Simulation summary

Task: estimate the DFT (PBEsol) result for Rh (Fm-3m).
Answer: lattice constant a 3.783 Å, density 12.62 g/cm³, mean distance to the nearest neighbour 2.675 Å and mean distance from Rh to its 12 nearest neighbours 2.675 Å
As measured, Rh (Fm-3m) has a = 3.803 Å (fcc) and a density of 12.4 g/cm³ (fcc, 298 K).

Q: What does PET-OMAD-S (machine-learned potential) give for tetragonal AlAs₂B (P-4m2)?
A: The elastic Debye temperature is 440.0 K.

Q: What does DFT (PBEsol) give for TiCu (P4/mmm) (on the lattice of TiGa)?
A: The mean distance to the nearest neighbour is 2.771 Å and the mean distance from the Cu site to its 12 nearest neighbours is 2.774 Å.

Q: What does GFN1-xTB (tight binding) give for alpha-tin (biaxially strained by +0.8% in the (110) plane)?
A: The volume is 34.7 Å³ per atom.
Experiment gives unstrained Sn (Fd-3m) a volume of 34.19 Å³/atom (diffraction).

Task: estimate the HSE06@PBE result for rhombohedral STeZn₂ (R3m) (biaxially strained by +0.75% in the (0001) plane).
Answer: calculated band gap 1.14 eV
When unstrained ZnS0.5Te0.5 (alloy) is measured, the band gap is 2.36 eV.

Q: What does DFT-LDA give for ScAu2 (I4/mmm)?
A: The volume is 17.5 Å³ per atom.

Task: estimate the DFT (PBEsol) result for cubic Ga₄N₃Sb (P-43m).
Answer: bulk modulus 118 GPa

Task: estimate the PW91 result for cubic N₄Ti₃Zr (Pm-3m).
Answer: volume 10.4 Å³ per atom

Task: estimate the DFT (PBEsol) result for aluminum nitride (biaxially strained by -1.2% in the (0001) plane).
Answer: lattice constant a 3.083 Å, lattice constant c 5.032 Å, density 3.286 g/cm³, mean distance to the nearest neighbour 1.883 Å, shortest distance from Al to its first shell of neighbours 1.883 Å and longest distance from Al to its first shell of neighbours 1.904 Å
Experiment gives unstrained AlN (2H, P63mc) a density of 3.26 g/cm³. Experiment gives unstrained AlN (P63mc) a = 3.111, c = 4.98 Å.

Task: estimate the DFT (PBEsol) result for fluorite-type PtAl2 (Fm-3m).
Answer: lowest optical phonon at the zone centre (negative if imaginary) 238.0 cm⁻¹ and electrons' mean free path at 300 K 13.45 nm

Q: What does DFT (PBEsol) give for rhombohedral BeK₄Sb₂ (R-3m)?
A: The shear modulus (Hill average) is 5.47 GPa, the Young's modulus (Hill average) is 14.55 GPa, the elastic constant C11 is 24.98 GPa, the elastic constant C12 is 8.80 GPa and the elastic constant C13 is 5.89 GPa.

Q: What does DFT (PBEsol) give for B1 sodium bromide?
A: The hole mass (harmonic mean over directions) is 0.956 m_e, the shear modulus (Hill average) is 12.12 GPa, the Young's modulus (Hill average) is 30.62 GPa, the elastic constant C11 is 45.61 GPa and the elastic constant C12 is 9.48 GPa.
As measured, it has a shear modulus of 11.6 GPa, a Young's modulus of 29 GPa, a C11 of 40.37 GPa (single crystal, 298 K) and a C12 of 10.01 GPa (300 K).